First-principles data

Al$_{4}$NP$_{3}$ in Amm2, Zn replacing Al (next to 4 P), sublattice concentration 1/24; SOGGA (remark: doubtful: it includes the strain energy of another functional's geometry); ΔE$_{sub}$: 1.3 eV
TaMoS4 in P-6m2, Cl substituting for S (next to 3 Mo), 1 in 16; optB88-vdW; DOS within ~0.4 eV of E$_{F}$: 0.482 states/eV per atom
Ta2V6Pd in Immm; PET-OMat-S (machine-learned potential); cell volume per atom: 15 Å3/atom
Zn$_{2}$Cd$_{3}$SSe$_{4}$ in R3m; MACE-MPA-0+D3(BJ) (machine-learned potential) (remark: without LO-TO splitting); maximum zone-center phonon frequency (no LO-TO splitting): 283 cm⁻¹
CsMnBiCl6 in P312, (11-20) surface, 3.4 Å film; HISS; ionisation energy: 7.7 eV
HfBaSe$_{3}$ in Cmcm, (001) face, 10.4 Å thin film; r²SCAN; ionisation energy: 4.9 eV
Na$_{2}$BeSiSe$_{4}$ in I$\bar{4}$; MVS; CBM effective mass: 2.82 m0
AlKS$_{2}$ in C2/c; r²SCAN; CBM effective mass: 0.35 m0
Ga$_{2}$MnO$_{4}$ in C2/m, (110) face, 11.5 Å thin film; DFT-LDA (remark: not the ground state); total magnetic moment per atom: 0.7 μB per atom
Pb$_{4}$SO$_{7}$ in R3; GGA-PBEsol; cell volume per atom: 14 Å3/atom
PtRh$_{2}$Ir in P4/mmm, Au replacing Rh, sublattice concentration 1/16; r2SCAN+rVV10; DOS within ~0.4 eV of E$_{F}$: 1.159 states/eV per atom
CaIrO3-type MgGeO$_{3}$, Fe replacing Ge, 25% Fe doping; HSE (remark: doubtful: the run may have ended in a false, metastable or unconverged electronic or spin state); calculated largest eigenvalue gap in the neighborhood of the Fermi level: 3.298 eV; calculated E$_{LUMO}$ − E$_{HOMO}$: 3.298 eV; M$_{tot}$ per cell: 2 Bohr magnetons; largest single-site spin moment (m$_{max}$): 1.883 Bohr magnetons [measured: undoped MgGeO3 (Pbca): optical gap 5.68 eV (polycrystal, 295 K, diffuse reflectance)]
AlNiGe in F$\bar{4}$3m, (110) face, 5.9 Å thin film; SG4; electron work function: 4.5 eV
CoZn$_{3}$F$_{8}$ in C2/m; LDA+U; largest single-site spin moment (m$_{max}$): 2.704 Bohr magnetons
Al$_{3}$PtFe$_{2}$ in P4/mmm, (101) face, 11.0 Å thin film; GGA-PBEsol; DOS within ~0.2 eV of E$_{F}$: 0.720 states/eV per atom; largest single-site spin moment (m$_{max}$): 2.647 Bohr magnetons
Ga$_{2}$MgTe$_{4}$ in I$\bar{4}$2m, (101) face, 16.1 Å thin film; GGA-PBEsol; calculated E$_{g}$: 0.9 eV
Al$_{3}$Ni$_{5}$ in Pbam, (100) face, 12.4 Å thin film; BLYP (remark: doubtful: it includes the strain energy of another functional's geometry); surface energy: 1.6 J m-2
NiPdLaSb$_{2}$ in P4/nmm; PET-OMat-S (machine-learned potential); lowest q = 0 optical phonon frequency ν$_{opt}$ (minus sign if imaginary): 31.41 cm⁻¹
Cu$_{4}$AgCo in P4mm, (110) face, 3.7 Å thin film; HISS; total magnetic moment per atom: 0.3 μB per atom
GaRhCaSr, (11$\bar{2}$0) thin film, thickness t ≈ 11 Å (ordered-cell indices), In substitution at the outermost Ga sites; HSE; calculated E$_{g}$: 0.0 eV
LaYCu2Si2, (11-20) film, about 8 Å thick (on the ordered crystal's own axes), with Au for the outermost Cu; r²SCAN; DOS within ~0.2 eV of E$_{F}$: 0.434 states/eV per atom
Al$_{6}$PAs$_{5}$ in C222, Sn replacing As (site 1 of 3), sublattice concentration 1/10; r2SCAN+rVV10 (remark: doubtful); M$_{tot}$ per cell: 0.333 Bohr magnetons; largest single-site spin moment (m$_{max}$): 0.075 Bohr magnetons
IrFe$_{7}$ in I4/mmm, (100) face, 6.0 Å thin film; HSE; electron work function: 4.8 eV
NbTa$_{2}$P$_{3}$, (10$\bar{1}$0) thin film, film thickness ca. 10 Å, Miller–Bravais indices {11-20} in the hexagonal parent, Ti substitution at the outermost Ta positions; GGA-PBEsol; calculated E$_{g}$: 0.0 eV